Calculated properties

Nb-V-Pt compound Nb₆VPt (space group I4/mmm), (100) surface plane, film 6.8 angstroms in thickness by DFT-HSE06 → computed VBM–CBM gap 0.00 eV
Fe-Rh-Pt compound Fe₂Rh₄Pt₃ (space group C2/m) by DFT-HSE06 (remark: not the ground state) → computed VBM–CBM gap 0.00 eV
Pd-Ni-Al compound Pd₆NiAl₂, film with its surfaces parallel to the (001) planes, thickness ≈ 12 Å, indexed as {110} in the underlying tetragonal cell, Ga substituted for the outermost Al by DFT-HSE06 → computed VBM–CBM gap 0.00 eV
Mg-Ag-Zn compound MgAg₂Zn (space group Fm3̄m), (110) surface plane, film 4.5 angstroms in thickness by DFT-HSE06 → computed VBM–CBM gap 0.00 eV
U₂N₃ (uranium nitride) (space group P3̄m1), (0001) surface plane, film 5.7 angstroms in thickness by DFT-HSE06 (remark: doubtful) → computed VBM–CBM gap 1.14 eV
ZrSnSe₄ (zirconium tin selenide) (space group C2/m), freestanding sheet, thickness 1 layer by rev-vdW-DF2 → computed VBM–CBM gap 0.00 eV
Ag-Al compound AgAl (space group P2₁/m), (001) surface plane, film 6.6 angstroms in thickness by DFT-PBEsol → computed VBM–CBM gap 0.00 eV
BaZn₂Sb₂ (barium zinc antimonide) (space group Pnma), (010) surface plane, film 9.0 angstroms in thickness by DFT-HSE06 → computed VBM–CBM gap 1.24 eV
Cr4FeIr4 (space group Imm2) by DFT-PBEsol → computed VBM–CBM gap 0.00 eV
Zr-Au-Ag compound Zr₆AuAg (space group I4/mmm), (100) surface plane, film 4.5 angstroms in thickness by DFT-r2SCAN → computed VBM–CBM gap 0.00 eV
SrPdF₆ (strontium palladium fluoride) (space group R3̄m), (112̄0) surface plane, film 10.9 angstroms in thickness by HISS → computed VBM–CBM gap 5.08 eV
Sc₅MoN₆ (scandium molybdenum nitride) (space group C2/m), (010) surface plane, film 9.3 angstroms in thickness by HSE12s → computed VBM–CBM gap 0.00 eV
V₃N₂ (vanadium nitride) (space group R3̄c), (0001) surface plane, film 4.7 angstroms in thickness by DFT-HSE06 → computed VBM–CBM gap 0.00 eV
As1 S1 U1 (space group P4/nmm) by DFT-PBEsol → computed VBM–CBM gap 0.00 eV; vs measured: band gap = 0 eV (a metal, no gap)
SrAg2Bi2 (space group P4/nmm), (100) surface, 9.5 Å film by DFT (LDA) → computed VBM–CBM gap 0.00 eV
BiAlO₃ (bismuth aluminum oxide) (space group Pnma), (100) surface plane, film 5.4 angstroms in thickness by DFT-r2SCAN → computed VBM–CBM gap 3.40 eV
Ca2LaBiO6 (space group R-3), (11-20) surface, 6.0 Å film by SOGGA → computed VBM–CBM gap 1.55 eV
Zr₂TiSi₂ (zirconium titanium silicide) (space group P4/mbm), (100) surface plane, film 6.8 angstroms in thickness by DFT-r2SCAN → computed VBM–CBM gap 0.00 eV
SrLa₂ZrO₆ (strontium lanthanum zirconium oxide) (space group R3) by DFT-PBEsol → computed VBM–CBM gap 4.13 eV
Ir-Co-Pt compound IrCo₂Pt (space group P4/nmm), (100) surface plane, film 5.6 angstroms in thickness by DFT-PBEsol → computed VBM–CBM gap 0.00 eV
La2PdO2 (space group I4/mmm), (100) surface, 3.9 Å film by r2SCAN+D3(BJ)-ATM → computed VBM–CBM gap 1.46 eV
SrCuAs (space group P63/mmc), (11-20) surface, 8.4 Å film by r2SCAN+SOC → computed VBM–CBM gap 0.78 eV
BaV₂O₆ (barium vanadium oxide) (space group P2₁/c), (010) surface plane, film 7.9 angstroms in thickness by DFT-HSE06 → computed VBM–CBM gap 3.99 eV
Ag3 Al2 Li1 Se8 Sr2 (space group P2) by DFT-HSE06 → computed VBM–CBM gap 0.00 eV
Nb-Ir-Al compound Nb₂IrAl₃ (space group P6₃/mmc), (101̄0) surface plane, film 8.9 angstroms in thickness by DFT-HSE06 → computed VBM–CBM gap 0.00 eV
Ta₄CoP (tantalum cobalt phosphide) (space group P4/mcc), (101) surface plane, film 5.7 angstroms in thickness by HSEsol → computed VBM–CBM gap 0.00 eV
heazlewoodite-type Ni₃Se₂(101̄0), film 10.3 angstroms in thickness by r2SCAN+rVV10 → computed VBM–CBM gap 0.00 eV
NaLiMgCoF6 (space group R3) by DFT-HSE06 → computed VBM–CBM gap 5.23 eV
YScO3 (space group R-3), (10-11) surface, 18.2 Å film by DFT-PBEsol → computed VBM–CBM gap 3.26 eV; vs measured: YScO3 (amorphous): band gap = 6.0 eV (film)
Ca4ZnO5 (space group I4), (100) surface, 11.0 Å film by DFT-HSE06 → computed VBM–CBM gap 3.74 eV
YNbSi (yttrium niobium silicide) (space group P4/nmm) by DFT-HSE06 → computed VBM–CBM gap 0.00 eV
Hg3SeTe2 (space group Imm2), (010) surface, 13.6 Å film by DFT-HSE06 → computed VBM–CBM gap 0.76 eV